Computed values

Formula & Symmetry & observed & Functional & Remark & Result \\
\hline
Ra2MgMoO6 & R-3m & - & r2SCAN+rVV10 & - & density 7.72 g/cm³; energy above competing phases 40 meV/atom; cohesive energy 5.65 eV/atom \\
AuPS$_{4}$ & C2/c & AuPS4 (P-1): volume 26.50 Å³/atom (diffraction) & r2SCAN & - & volume 28.5 Å³ per atom \\
Pb$_{2}$PdF$_{6}$ & Cmce & - & r2SCAN+rVV10 & - & calculated band gap 1.79 eV \\
K$_{2}$LiNi$_{3}$O$_{8}$ & Pm & - & r2SCAN+U & the magnetic order is undecided & net magnetic moment 0.07 μB per atom \\
RbLiBe$_{2}$As$_{2}$ & P$\bar{3}$m1 & - & r2SCAN & - & formation energy -0.52 eV per atom \\
CsTl$_{4}$BrF$_{4}$ & P4mm & - & r2SCAN+rVV10 & - & density 7.70 g/cm³; energy above competing phases 107 meV/atom; cohesive energy 3.34 eV/atom \\
Bi$_{2}$GaTe$_{2}$Br$_{5}$ & P$\bar{1}$ & - & r2SCAN+rVV10 & - & density 5.80 g/cm³; energy above competing phases 10 meV/atom; cohesive energy 2.74 eV/atom \\
Eu$_{4}$Bi$_{2}$O & I4/mmm & - & r2SCAN & - & shear modulus 28.6 GPa; Young's modulus 71 GPa \\